tetragonal TiPd2Zn3 (P4mm, No. 99) by MACE-MPA-0 (machine-learned potential) -> volume 15 Å³ per atom
trigonal Pb2SnSTe2 (P3m1, No. 156) by DFT-r2SCAN -> volume 31 Å³ per atom
triclinic Ag5PdAl (P1, No. 1) by EAM (force field) -> volume 17 Å³ per atom
tetragonal MnAlSi (I4mm, No. 107) by DFT-PBEsol -> volume 12 Å³ per atom
orthorhombic Fr2PdSb (Amm2, No. 38) by DFT-r2SCAN -> volume 44 Å³ per atom
monoclinic Mg2Zn4Se2S3Te (Cm, No. 8) by MACE-MPA-0 (machine-learned potential) -> volume 24 Å³ per atom
tetragonal Au4Cu (I4/mmm, No. 139) by EAM (force field) -> volume 16 Å³ per atom
orthorhombic HgSe (Cmc21, No. 36) by DFT-r2SCAN -> volume 30 Å³ per atom [experiment: HgSe (F-43m): volume 28.07 Å³/atom (diffraction)]
Ca3Ag2Zn (P4/mmm) by PET-MAD-S 1.6 (machine-learned potential) -> volume 25 Å³ per atom
chalcopyrite AgGaSe2 (I-42d) by DFT-HSE06 -> volume 25 Å³ per atom [experiment: volume 24.26 Å³/atom (diffraction)]
AuAlS2 (C2/m) by r²SCAN+SOC -> volume 19 Å³ per atom
tetragonal Li2RaSnSe4 (I-42m, No. 121) by PET-MAD-S 1.6 (machine-learned potential) -> volume 29 Å³ per atom